DD-r2SCANH+SOC gives CsRbInGaO4 (space group I-4) (P = 6 GPa) a computed smallest direct gap of 5.648 eV.
TPSS predicts that TiRuNiAl (space group P4mm) has a volume of 13.3 Å³/atom.
DFT (r2SCAN) predicts that Rb2NbSeBr4Cl (space group I4mm) has a mean electronic relative permittivity of 3.795 and a long-wavelength refractive index (mean over directions) of 1.948.
DFT (r2SCAN) predicts that Ca5VO6 (space group C2/m) (+1% uniaxial strain parallel to [010]) (remark: not the ground state) has a largest spin moment on one atom of 2.409 μB, an energy relative to the unstrained cell of 0.800 meV/atom and a uniaxial stress, positive in tension of 1.966 GPa.
r2SCAN+SOC gives MgTlInCl4 (space group Cm) a formation energy of -1.51 eV/atom.
hybrid DFT (HSE06) gives Ir6SiGe (space group I-42m) (+2.25% uniaxial strain parallel to [001]) a computed band gap of 0.00 eV.
MACE-MPA-0 (machine-learned potential) predicts that MgCd2Te3 (space group Cmc21) has a lowest optical phonon at the zone centre (negative if imaginary) of 30.36 cm⁻¹.
hybrid DFT (HSE06) gives Pb2BiNbO6 (space group R3) a computed band gap of 3.08 eV.
PET-OMat-S (machine-learned potential) predicts that cupric oxide (space group P3m1) has a lowest optical phonon at the zone centre (negative if imaginary) of 31.90 cm⁻¹.
DFT-PBEsol gives scheelite-type lutetium orthovanadate (P = 5 GPa) a computed smallest direct gap of 2.555 eV. When LuVO4 (I41/amd) at ambient pressure is measured, the band gap is 3.79 eV (normal-incidence reflectance maximum).
DFT-PBEsol gives TiNbRu3Al (space group Amm2) a computed band gap of 0.00 eV.
DFT (r2SCAN) gives Ta3Pd (space group Pm-3n) a lattice constant a of 5.165 Å, a density of 15.65 g/cm³ and a mean distance to the nearest neighbour of 2.659 Å.